First-principles data

Crystal	Space group	System	observed	Functional	Result
Cu3AgCl4	I-42m	-1.6% biaxial strain in the (001) plane	-	DFT-PBEsol	calculated band gap 0.39 eV
PbS₄Sc₂	R3̄m	-	-	r²SCAN+rVV10	hole mass (harmonic mean over directions) 1.014 m_e
In4Sb3Bi	P-43m	+4.5% biaxial strain in the (001) plane, other dimensions held	-	BEEF-vdW	energy relative to the unstrained cell 30.34 meV/atom; mean in-plane stress, positive in tension 2.540 GPa
Fe₂MoNiTa₂	C2/m	-	-	EAM (force field)	shear modulus (Hill average) 79.88 GPa; Young's modulus (Hill average) 211.7 GPa; highest zone-centre vibration of the computed cell 404.0 cm⁻¹; energy of mixing from Ta2Fe3Ni and Ta2Mo3Ni in the R-3m structure 5.985 meV/atom; Poisson's ratio (Hill average) 0.325; longitudinal speed of sound in a polycrystal 4.987 km/s
C₂HfW₂	Immm	-	-	DFT-r2SCAN	calculated band gap 0.00 eV
Ir5Ru	P4/mmm	-	-	DFT-HSE06	calculated band gap 0.00 eV
AlIn₃P₄	P4̄3m	under uniaxial strain of -3% in the [111] direction, other dimensions fixed	AlIn3P4 (alloy, P63mc): band gap = 2.05 eV (nanostructure, 300 K, cathodoluminescence)	DFT-HSE06	calculated smallest direct gap 2.103 eV
InN₄Sc₂Y	Pmmm	+2.25% biaxial strain parallel to (010)	-	LAK	calculated band gap 1.19 eV